Q: What does r2SCAN0 give for orthorhombic AgIrF₇ (Pnma)?
A: The theoretical direct band gap is 3.13 eV, the calculated density is 5.16 g cm⁻³ and the energy above the lowest-energy combination of other phases is -7 meV per atom.

Q: What does HSE06 hybrid DFT give for cubic BiIrS (P2₁3)?
A: The theoretical direct band gap is 1.76 eV.

Task: estimate the HSE06 hybrid DFT result for tetragonal BaLa₂ZnS₅ (I4/mcm).
Answer: theoretical direct band gap 2.30 eV, calculated density 4.87 g cm⁻³ and energy above the lowest-energy combination of other phases 3 meV per atom

Task: estimate the HSE06 hybrid DFT result for monoclinic Au₂TeS (Cm).
Answer: theoretical direct band gap 1.64 eV

Q: What does HSE06 hybrid DFT give for orthorhombic Be₂PN₃ (Cmc2₁)?
A: The theoretical direct band gap is 6.47 eV.

Q: What does HSE06 hybrid DFT give for cubic YSc₃O₆ (Ia3̄)?
A: The theoretical direct band gap is 5.47 eV and the theoretical electronic band gap E_g with SOC included is 5.41 eV.

Task: estimate the HSE06 hybrid DFT result for Y₂Si₃O₃N₄ melilite.
Answer: theoretical direct band gap 4.80 eV and theoretical electronic band gap E_g with SOC included 4.10 eV

Task: estimate the HSE06 hybrid DFT result for rhombohedral MgNiGe₂O₆ (R3).
Answer: theoretical direct band gap 5.26 eV, calculated density 5.59 g cm⁻³ and energy above the lowest-energy combination of other phases 16 meV per atom

Q: What does HSE06 hybrid DFT give for CuAu-I ordered InGaAs₂?
A: The theoretical direct band gap is 0.71 eV and the theoretical electronic band gap E_g with SOC included is 0.58 eV.
In experiments on Ga0.5In0.5As (alloy, F-43m), the band gap is 0.72 eV (polycrystal, 300 K, direct, n = 5e16 to 2.5e18 cm-3, photoconductivity) and the band gap is 0.75 eV.

Task: estimate the HSE06 hybrid DFT result for monoclinic CuInTeS (Cc).
Answer: theoretical direct band gap 1.05 eV

Task: estimate the HSEsol result for monoclinic LaNbO₄.
Answer: theoretical direct band gap 5.40 eV, theoretical electronic band gap E_g with SOC included 5.18 eV, calculated density 6.10 g cm⁻³ and energy above the lowest-energy combination of other phases -79 meV per atom
In the lab, LaNbO4 (C2/c) shows a band gap of 4.35 eV (monoclinic fergusonite, powder, UV-vis diffuse reflectance) and a density of 5.906 g/cm³ (monoclinic, powder, X-ray density, XRD unit cell).

Task: estimate the HSE06 hybrid DFT result for CdSb2S4 (C2/m).
Answer: theoretical direct band gap 2.21 eV, calculated density 4.08 g cm⁻³ and energy above the lowest-energy combination of other phases 15 meV per atom

Q: What does r2SCAN meta-GGA give for orthorhombic Bi₄Ti₃O₁₂ (Aea2)?
A: The theoretical direct band gap is 2.99 eV.

Task: estimate the HSE06 hybrid DFT result for ilmenite NaNbO₃.
Answer: theoretical direct band gap 5.60 eV and theoretical electronic band gap E_g with SOC included 5.60 eV
In the lab, NaNbO3 (Pbcm) shows a smallest direct gap of 4.45 eV (295 K, spectroscopic ellipsometry) and a band gap of 3.4 eV (photoconductivity).

Q: What does r2SCANh give for monoclinic Mg₃SeS₂ (C2/c)?
A: The theoretical direct band gap is 3.71 eV, the calculated density is 3.24 g cm⁻³ and the energy above the lowest-energy combination of other phases is 15 meV per atom.

Q: What does r2SCAN+U give for monoclinic CaLa₄Mo₂O₁₂ (C2/m)?
A: The theoretical direct band gap is 2.17 eV.

Task: estimate the HSE06 hybrid DFT result for monoclinic ThTe₂I₂ (C2/m).
Answer: theoretical direct band gap 1.33 eV and theoretical electronic band gap E_g with SOC included 1.14 eV

Q: What does HSE06 hybrid DFT give for double perovskite Ba2ScNbO6 (Fm-3m)?
A: The theoretical direct band gap is 4.23 eV.

Task: estimate the r2SCAN+U result for spinel ZnCo₂O₄.
Answer: theoretical direct band gap 2.69 eV
In the lab, ZnCo2O4 (Fd-3m) shows an optical gap of 2.26 eV (film, optical transmission).

Task: estimate the HSE06 hybrid DFT result for rhombohedral YBi₃O₆ (R3̄).
Answer: theoretical direct band gap 3.62 eV

Task: estimate the r2SCANh result for orthorhombic MgSn₂O₅ (Cmcm).
Answer: theoretical direct band gap 3.70 eV, theoretical electronic band gap E_g with SOC included 3.54 eV, calculated density 5.52 g cm⁻³ and energy above the lowest-energy combination of other phases 59 meV per atom

Task: estimate the HSE06 hybrid DFT result for monoclinic Nd₂O₂(O₂) (C2/m) (remark: 4f levels left out).
Answer: theoretical direct band gap 5.49 eV and theoretical electronic band gap E_g with SOC included 5.27 eV

Task: estimate the HSE06+D3 result for chalcopyrite Ga₂AsP (I4̄2d).
Answer: theoretical direct band gap 2.07 eV, calculated density 4.89 g cm⁻³ and energy above the lowest-energy combination of other phases 5 meV per atom
When GaP0.5As0.5 (alloy, F-43m) is measured, the smallest direct gap is 2.04 eV (polycrystal, 1e+17 carriers per cm³, 300 K, electroreflectance).

Task: estimate the HSE06 hybrid DFT result for Cd2SiS4 (I-4).
Answer: theoretical direct band gap 3.42 eV

Q: What does r2SCANh give for Ag2HgGeTeSe3 (P1)?
A: The theoretical direct band gap is 0.81 eV, the calculated density is 6.38 g cm⁻³ and the energy above the lowest-energy combination of other phases is 18 meV per atom.

Q: What does HSE06 hybrid DFT give for alpha-B₆O?
A: The theoretical direct band gap is 2.81 eV.

Q: What does HSEsol give for Ag2Ga2Te3Se (C2)?
A: The theoretical direct band gap is 1.21 eV, the theoretical electronic band gap E_g with SOC included is 1.03 eV, the calculated density is 6.01 g cm⁻³ and the energy above the lowest-energy combination of other phases is 9 meV per atom.

Q: What does HSE06 hybrid DFT give for tetragonal Nd₂PbO (I4̄2d) (remark: 4f levels left out)?
A: The theoretical direct band gap is 0.23 eV.

Q: What does r2SCANh give for cubic ZrSb₁₂O₂₀ (I23)?
A: The theoretical direct band gap is 3.65 eV, the theoretical electronic band gap E_g with SOC included is 3.32 eV, the calculated density is 6.20 g cm⁻³ and the energy above the lowest-energy combination of other phases is 145 meV per atom.

Q: What does HSE06 hybrid DFT give for orthorhombic CuHg₂AlTe₄ (Pmn2₁)?
A: The theoretical direct band gap is 0.95 eV.

Task: estimate the HSE06 hybrid DFT result for ZnAl2GeN4 (I-42m).
Answer: theoretical direct band gap 4.23 eV

Task: estimate the HSEsol result for tetragonal BaTe₃ (P4̄2₁m).
Answer: theoretical direct band gap 1.55 eV, calculated density 6.37 g cm⁻³ and energy above the lowest-energy combination of other phases -8 meV per atom